Computed values

KAgRuCl6 (P312) by DFT-PBEsol -> largest local spin magnetic moment μ_spin 1.118 Bohr magnetons
TbAgTe₂ (P4̄2₁m, no. 113) by DFT-HSE06 (remark: not the ground state) -> largest local spin magnetic moment μ_spin 5.919 Bohr magnetons
Rb2MoCl4Br2 (I4/mmm) by DFT-r2SCAN -> largest local spin magnetic moment μ_spin 1.503 Bohr magnetons
Nb₂MoVS₈ (P6̄m2, no. 187) by HSE12s -> largest local spin magnetic moment μ_spin 1.218 Bohr magnetons
WMo₃S₇Te (Pm, no. 6), Bi_Mo defect (site 2 of 3), substitution level 1/12 by HSE06+D3(BJ) -> largest local spin magnetic moment μ_spin 0.233 Bohr magnetons
AmOCl (100) (P4/nmm, no. 129), 9.9 Å thick film by DFT-r2SCAN -> largest local spin magnetic moment μ_spin 6.023 Bohr magnetons
monoclinic FeAsO₄ (P2₁/c, no. 14) by DFT-PBEsol (remark: not the ground state) -> largest local spin magnetic moment μ_spin 3.788 Bohr magnetons; vs experiment: ordered moment = 4.01 μB (for Fe, 4.2 K, time-of-flight neutron powder diffraction)
VTeSe₄ (C2/m, no. 12), 2D sheet, number of layers: 4 by HSE06+D3(BJ) -> largest local spin magnetic moment μ_spin 1.764 Bohr magnetons